Calculated properties

| compound | symmetry | system | theory | result | measured |
|---|---|---|---|---|---|
| PtZrS4 | P2/m | - | DFT (PBEsol) | calculated direct gap Eg,dir 0.742 eV | - |
| Pt2NiCu3 | P-3m1 | +2% biaxial strain in the (0001) plane, other dimensions held | DFT (PBE) | average nearest-neighbor distance ⟨dNN⟩ 2.617 Å; shortest Ni–neighbor distance in the first coordination shell 2.659 Å; maximum first-shell bond length around nickel 2.745 Å | - |
| NiCoO3 | R-3 | -3% biaxial strain parallel to (0001) | DFT (PBEsol) | mean atomic volume 8.3 A^3/atom | - |
| In5PAs4 | R3m | - | SevenNet-0+D3(BJ) (machine-learned potential) | isotropic shear modulus μ (Hill approximation) 20.55 GPa; modulus of elasticity (Hill average) 54.67 GPa; Poisson's ratio (Hill) 0.330; Vickers hardness HV from an empirical formula 3.103 GPa; vL (polycrystal) 3.869 km/s; transverse sound velocity vt of the polycrystalline aggregate 1.949 km/s | - |
| V2TaMoO8 | Cmmm | - | DFT (PBE) | E_f -2.36 eV atom⁻¹ | - |
| InLi | Pm-3m | - | DFT (PBE) | mean atomic volume 20.1 A^3/atom | InLi (Fd-3m): volume = 19.53 Å³/atom (diffraction) |
| CaBaF2Cl2 | R3m | - | SevenNet-l3i5 (machine-learned potential) | isotropic shear modulus μ (Hill approximation) 10.74 GPa; modulus of elasticity (Hill average) 29.08 GPa; elastic constant C11 54.07 GPa; elastic constant C12 35.69 GPa; elastic constant C13 18.32 GPa; elastic constant C33 50.12 GPa | - |
| Hf2PbBaO6 | P4/mmm | - | r2SCAN+SOC | effective mass of electrons 1.04 m0 | - |
| NbSi5C6 | P3m1 | - | r2SCAN+rVV10 | density of states N(E) averaged over approximately EF ± 0.4 eV 0.182 states/eV per atom | - |
| NiRu2Ir | P-6m2 | - | PET-OMat-S (machine-learned potential) | mean atomic volume 13.4 A^3/atom | - |
| Ga3PAsSb | Imm2 | - | HSE06@PBE | calculated energy gap 1.00 eV | - |
| M'-type TaLuO4 | - | uniaxial [010] strain of +1.5% | PBE0@PBE | calculated energy gap 6.83 eV | - |